CdSb4Te7 (P-3m1) | vdW-DF3-opt2 | volume: 32 Å³/atom
trigonal hafnium ruthenium tin phosphide Hf₃₆RuSn₁₈P₁₇ (P3̄m1, trigonal), nonmagnetic calculation | r²SCAN | volume: 21 Å³/atom
MoAl2 (C2/c) | r²SCAN | volume: 15 Å³/atom
Ba24YSc23O60 (Pm) | r²SCAN | volume: 16 Å³/atom
orthorhombic Sc-Rh-Sn compound Sc₆Rh₂Sn (Immm, orthorhombic) | r²SCAN | volume: 21 Å³/atom
AlC3NS2Cl5 (P-1) | r2SCAN+rVV10 | volume: 22 Å³/atom [lab value: volume 22.63 Å³/atom (293 K, diffraction)]
1T-GeTe₂ | r2SCAN+rVV10 | volume: 28 Å³/atom
LiInS2 (Pna21) | r²SCAN | volume: 23 Å³/atom [lab value: volume 22.43 Å³/atom (diffraction)]